DFT results

r²SCAN run on ordered Cd₀.₂₅Hg₀.₂₅Zn₀.₅Cl₂, freestanding sheet finished: calculated band-gap energy = 3.12 eV
GGA-PBEsol run on rock-salt CaSe in Fm-3m finished: static ε_r = 12.0 [experiment: static permittivity 7.8]
GGA-PBEsol run on rhombohedral ordered PbS₀.₅Se₀.₅(112̄0) slab in R3̄m, no. 166, 8.5 Å thick film finished: ionisation energy = 4.66 eV
GGA-PBE run on Zr3ScN4 in Pm-3m finished: ρ_calc = 6.546 g/cm3, ⟨d_NN⟩ = 2.282 angstrom, average bond length from Sc to its 6 closest atoms = 2.282 angstrom, average bond length from Zr to its 6 closest atoms = 2.282 angstrom
GGA-PBE run on orthorhombic RuSbAs in Pmn2₁, no. 31, -1% biaxial strain in the (010) plane, indexed on the ordered cell finished: a-axis length = 3.092 angstrom, lattice constant b = 6.527 angstrom, lattice parameter c = 5.693 angstrom
MACE-MPA-0 (machine-learned potential) run on monoclinic SnSi₂S₆ in C2, no. 5 finished: ΔH_f = -0.47 eV per atom
r²SCAN run on trigonal CaZn₂Sb₂ in P3̄m1, no. 164 (remark: doubtful: so small a gap may close between the k-points) finished: calculated band-gap energy = 0.06 eV [experiment: band gap 0.26 eV (polycrystal, thermal gap from the Seebeck maximum)]
HSE06@PBE run on orthorhombic ordered Mg₀.₅Zn₀.₅O(100) slab in Pmn2₁, no. 31, 9.8 Å thick film finished: calculated band-gap energy = 3.89 eV [experiment: Mg0.5Zn0.5O (alloy): band gap 4.5 eV (film)]
HSEsol run on GaAlSbAs in R3m finished: calculated band-gap energy = 1.05 eV
SCAN run on HfZrTiN3 in P3m1 finished: density of electronic states g(E) within roughly 0.4 eV on either side of the Fermi level = 0.342 states/eV per atom
HSE run on AlPO4 in P21, (001) surface, 9.0 Å film finished: electron affinity = 3.63 eV
r²SCAN run on tetragonal Pd₅CdAs in P4/mmm, no. 123, Zn-on-Pd substitution (12-fold site), with 5% zinc finished: density of electronic states g(E) within roughly 0.4 eV on either side of the Fermi level = 0.277 states/eV per atom
r²SCAN run on rhombohedral ordered CdS₀.₂₅Se₀.₂₅Te₀.₅ in R3m, no. 160, Ag-on-Cd substitution (next to 3 Se and 1 Te), 1 out of 16 finished: a-axis length = 4.414 angstrom, lattice parameter c = 43.83 angstrom, mean distance between the dopant and its 4 nearest neighbours = 2.677 angstrom, relative change in volume per atom = -0.717 %
GGA-PBE run on monoclinic Sc₂AlN₃(100) slab in C2/m, no. 12, 13.8 Å thick film finished: electron affinity = 3.44 eV
DFT-LDA run on WMoS4 in P-6m2, I substituting for S (next to 3 W), 1 in 16 (remark: doubtful: it includes the strain energy of another functional's geometry) finished: substitution energy = 2.35 eV
GGA-PBE run on orthorhombic Al₃BN₄ in Cmc2₁, no. 36, neutral Al self-interstitial, 32-site supercell finished: net spin magnetization integrated over the cell = 1 μB, largest single-site spin moment (m_max) = 0.143 μB